Simulation summary

Mg3Pd7P2 [Cmmm]
functional: HSE
calculated band gap E_g: 0.00 eV

double perovskite IrMgCa₂O₆
functional: HSE
calculated band gap E_g: 1.63 eV

nickel arsenide (Ni₅As) [C2/m]
functional: r²SCAN
calculated band gap E_g: 0.00 eV

sodium cerium indium sulfide (Na₃Ce₃InS₈) [R3̄m]
functional: HSE
calculated band gap E_g: 1.25 eV

pyrochlore bismuth iridate
functional: HSE
calculated band gap E_g: 0.00 eV
experiment: band gap 0 eV (a metal, no gap)

CsSeO₂F [P2₁/m]
functional: HSE
calculated band gap E_g: 4.91 eV

C26H42Si2 [P-1]
functional: HSE
calculated band gap E_g: 3.30 eV

MgCsPS₄ [P2₁/m]
functional: r2SCAN+rVV10
calculated band gap E_g: 2.82 eV

manganese americium oxide (Mn₂Am₂O₇) [Fd3̄m]
functional: r2SCAN+U
calculated band gap E_g: 0.00 eV

hafnium zirconium carbide (HfZr₄C₅) [I4/mmm]
functional: HSE
calculated band gap E_g: 0.00 eV

AgInTeSe [I212121]
functional: HSE
calculated band gap E_g: 0.95 eV

strontium palladium arsenide (Sr₃PdAs₂) [Pnma]
functional: HSE
calculated band gap E_g: 0.57 eV